First-principles data

- ordered Cd$_{0.8}$Zn$_{0.2}$O (#160), 2 GPa: PBEsol+D3 average volume per atom 14.7 A^3/atom
- Ru-Ga compound Ru$_{3}$Ga (#225): PBEsol average volume per atom 13.7 A^3/atom
- rubidium calcium lutetium fluoride (RbCaLuF$_{6}$) (#174): PBEsol average volume per atom 13.4 A^3/atom
- Ca3Hg (Cmcm): PBEsol average volume per atom 33.8 A^3/atom
- BaMg5Hg2 (Immm): MACE-MPA-0 (machine-learned potential) average volume per atom 26.9 A^3/atom
- C$_{4}$H$_{5}$N$_{3}$O$_{5}$ (#2), (001) biaxial strain, ε = -3.6%: rVV10 average volume per atom 9.3 A^3/atom; vs experiment: unstrained C4H5N3O5 (P-1): volume 9.84 Å³/atom (170 K, diffraction)
- Hf-Zn-Bi compound Hf$_{6}$ZnBi$_{2}$ (#189): PET-MAD-S 1.6 (machine-learned potential) average volume per atom 22.0 A^3/atom
- titanium platinum indium antimonide (Ti$_{2}$Pt$_{2}$InSb) (#122), (001) biaxial strain, ε = -1.2%: MACE-MPA-0 (machine-learned potential) average volume per atom 19.9 A^3/atom
- Ta-V-Ir compound TaVIr$_{10}$ (#44), (001) biaxial strain, ε = +3.6%: r2SCAN average volume per atom 15.1 A^3/atom
- Ta-Ru-Co compound TaRu$_{2}$Co (#25): r2SCAN average volume per atom 13.6 A^3/atom
- Cd6S4SeTe (Cm): Stillinger-Weber (force field) average volume per atom 26.7 A^3/atom
- Ti-Tc-Pt-Al compound TiTcPtAl (#216): PBEsol average volume per atom 14.2 A^3/atom